Simulation summary

Measurements on GeS (Pnma) find a volume of 20.48 Å³/atom (diffraction). We ran DFT-r2SCAN on rock-salt GeS in Fm-3m and found that its mean atomic volume is 19.6 Å^3/atom.
When Al8Te2Se3S3 in P3m1 is calculated with PET-OMat-S+D3(BJ) (machine-learned potential), the lowest ω_opt(Γ) (< 0 if imaginary) is 15.59 cm⁻¹.
When Sn₃VS₄Se₄ in #164 (uniaxial ε_[11̄00] = -3%, ε_⊥ = 0) is calculated with PBE+D3(BJ), the D(E) averaged from about 0.4 eV below to about 0.4 eV above E_F is 0.242 states/eV per atom, the spin polarization around the Fermi energy is 60.62 %, the maximum local spin moment is 1.224 μ_B, the strain energy per atom is 7.763 meV atom⁻¹ and the uniaxial normal stress (compression negative) is -3.729 GPa.
When Mo₃WS₆Se₂ in #187 is calculated with PBE+D3(BJ), the ΔE_f is -0.90 eV/atom.